MgS in Fm-3m, No. 225, in the MgSe lattice by HSE => theoretical minimum direct band gap 3.730 eV
Zn4SSe2Te in I-4, No. 82, uniaxially strained by +0.75% along [100] by HSE06@PBE => theoretical minimum direct band gap 2.048 eV
SrAl2ZrO6 in P4/mmm, No. 123, in the BaAl2ZrO6 lattice by HSE06@PBE => theoretical minimum direct band gap 4.237 eV
ZrSnHf2Si4O16 in Immm, -3.6% biaxial strain in the (001) plane, other dimensions held by HSE06@PBE => theoretical minimum direct band gap 4.361 eV
K2TaNbO6 in Pm, No. 6, -4.5% (001) biaxial strain, out-of-plane dimension fixed by HSE06@PBE => theoretical minimum direct band gap 4.497 eV
MgGa2GeN4 in I-4, No. 82, (110) plane strained biaxially by -1.5% by PBE0@PBE => theoretical minimum direct band gap 3.982 eV
NaSr2LaTi4O12 in P-42m, No. 111, +1.6% (001) biaxial strain, out-of-plane dimension fixed by HSE03 => theoretical minimum direct band gap 2.974 eV
rutile-type ZrO2 by PBE0@PBE => theoretical minimum direct band gap 6.327 eV; vs observed: ZrO2 (monoclinic, P21/c): smallest direct gap = 5.3 eV (electron energy loss spectroscopy)
chalcopyrite CuBS2, (001) plane strained biaxially by +2.4% by GW (G0W0 from PBEsol) => theoretical minimum direct band gap 2.216 eV; vs observed: unstrained CuBS2 (I-42d): band gap = 3.61 eV (powder, UV-Vis diffuse reflectance)
HgPNI2 in Amm2, No. 38 by HSE06@PBE => theoretical minimum direct band gap 2.103 eV
ordered Hf0.75Zr0.25O2 in Pmm2, No. 25, (100) plane strained biaxially by +2.25% by PBE0@PBE => theoretical minimum direct band gap 7.090 eV
wurtzite AlAs, uniaxially strained by -3.6% along [11-20] by GGA-PBE => theoretical minimum direct band gap 1.725 eV; vs observed: unstrained AlAs (zincblende, F-43m): smallest direct gap = 3.03 eV (300 K, excitonic gap, high impurity content, photoluminescence)